First-principles data

PBEsol run on MgY2HfO6 (space group R-3) finished: electron effective mass = 0.61 m0
PBEsol run on Pd2ZrSr (space group #123) finished: density of states within about 0.2 eV of the Fermi energy = 0.653 states/eV per atom
PBEsol run on Ti2RhPtSi2 (space group P-6m2), on the lattice of Ti2RhPtGa2 finished: mean nearest-neighbor separation = 2.545 Å, mean distance d_avg of the 11 nearest atoms from the Si site = 2.722 Å
PET-MAD-S 1.6 (machine-learned potential) run on Pd3Pt5 (space group #166) finished: minimum optical phonon frequency ω_min at the Γ point (imaginary modes negative) = 92.81 cm⁻¹
HSE06 run on VTi5C3N3 (space group #156) finished: density of states within about 0.4 eV of the Fermi energy = 0.269 states/eV per atom
PBEsol run on Li2NaTa3O9 (space group P-3m1) finished: electron effective mass = 0.42 m0
LDA run on InZnZr (space group #194) finished: density of states within about 0.2 eV of the Fermi energy = 0.848 states/eV per atom
HSE06 run on PtAgWV (space group #47) finished: calculated electronic band gap = 0.00 eV
PBEsol run on LuAl2Si2 (space group P-3m1), +1.6% biaxial strain in the (0001) plane, other dimensions held finished: minimum optical phonon frequency ω_min at the Γ point (imaginary modes negative) = 147.2 cm⁻¹
LDA run on Ni2ZrSi2 (space group #139), (001) in-plane biaxial strain of -1.2% finished: volume per atom = 13.0 A^3/atom; vs experiment: unstrained Ni2ZrSi2 (I4/mmm): volume 13.61 Å³/atom (diffraction)
rVV10 run on selenium dioxide (space group #15) finished: mass per unit volume = 3.933 g/cm3, mean nearest-neighbor separation = 1.781 Å, lattice constant a = 6.755 Å, b-axis lattice constant = 5.504 Å, c lattice constant = 5.118 Å, β (conventional cell) = 99.96 degrees; vs experiment: SeO2 (selenolite, P42/mbc): density 4.162 g/cm³
PBEsol run on ordered TaGe0.75Sn0.25 (space group #160) finished: E_f = 0.18 eV per atom
PBEsol run on Pb2AlYMg (space group #156) finished: volume per atom = 26.7 A^3/atom
r2SCAN run on RbIrS2 (space group R-3m) finished: εs = 9.8
PBEsol run on Zr2NbC2N (space group P-3m1) finished: E_f = -1.21 eV per atom
r2SCAN run on SnMgLi2Se4 (space group #10) finished: mass per unit volume = 4.671 g/cm3, mean nearest-neighbor separation = 2.706 Å, lattice constant a = 6.701 Å, b-axis lattice constant = 3.888 Å, c lattice constant = 6.822 Å, β (conventional cell) = 109.0 degrees; vs experiment: SnMgLi2Se4 (orthorhombic): density 3.867 g/cm³ (calculated from X-ray cell)
LDA run on V6WO12 (space group R-3) finished: net magnetic moment μ = 0.63 μ_B/atom
Stillinger-Weber (force field) run on Cd4SSeTe2 (space group #160), (0001) in-plane biaxial strain of -0.5% finished: E_strain = 0.429 meV per atom, avg. in-plane stress (+ = tension) = -0.465 GPa
HLE16 run on Mg2Ge2P3Bi (space group C2) finished: calculated electronic band gap = 1.12 eV
rVV10 run on NaH2N (space group #113), (001) in-plane biaxial strain of -1.5% finished: volume per atom = 9.6 A^3/atom; vs experiment: unstrained NaH2N (Fddd): volume 11.79 Å³/atom (diffraction)
HSE06 run on GaAg2YS4 (space group #82), in the ScAg2GaS4 lattice finished: mean nearest-neighbor separation = 2.367 Å, mean distance d_avg of the 4 nearest atoms from the Y site = 2.577 Å
PBE0 run on wurtzite indium nitride (space group #186), -4.5% biaxial strain parallel to (10-10), zero out-of-plane strain finished: calculated minimum vertical band gap = 1.589 eV; vs experiment: unstrained InN (P63mc): band gap 0.7 eV (approximate)
SevenNet-0 (machine-learned potential) run on Zn3RuLa2 (space group #166) (remark: doubtful: it relaxed to a cell whose proportions differ from the given one's by over 8%) finished: minimum optical phonon frequency ω_min at the Γ point (imaginary modes negative) = -39.75 cm⁻¹
PBEsol run on AuLiBa2As2 (space group #187), (10-10) in-plane biaxial strain of -2% finished: density of states within about 0.2 eV of the Fermi energy = 0.019 states/eV per atom, E_strain = 6.559 meV per atom, avg. in-plane stress (+ = tension) = -2.071 GPa
SevenNet-0 (machine-learned potential) run on Fe6ZnGe (space group P4/mmm), +1.6% biaxial strain in the (001) plane (remark: without LO-TO splitting) finished: highest-frequency Γ mode without LO–TO splitting = 228 cm⁻¹
PBEsol+DMFT run on CoFeMn2Ba2P4 (space group #21) finished: largest local d moment surviving at long times in the paramagnet = 0.679 μB, largest instantaneous d-electron local moment = 2.060 μB, mass enhancement factor = 1.565
PBEsol run on Zn2GeO4 (space group Imma) (remark: without LO-TO splitting) finished: highest-frequency Γ mode without LO–TO splitting = 744 cm⁻¹; vs experiment: Zn2GeO4 (R-3): highest zone-centre phonon 802 cm⁻¹ (micro-Raman)
PET-MAD-S 1.6+D3(BJ) (machine-learned potential) run on MgCdZn2Te4 (space group I-42m) finished: compression modulus = 44 GPa
r2SCAN run on Cu2SiO3 (space group #36) (remark: doubtful; without LO-TO splitting) finished: highest-frequency Γ mode without LO–TO splitting = 1174 cm⁻¹
r2SCAN run on platinum monogermanide (space group #156), in the SnGe lattice (remark: without LO-TO splitting) finished: highest-frequency Γ mode without LO–TO splitting = 176 cm⁻¹
HISS run on PdRhLa2 (space group #38) finished: calculated electronic band gap = 0.00 eV
HISS run on Sr2ZnCd3Ga2Si2 (space group C2) finished: calculated electronic band gap = 0.00 eV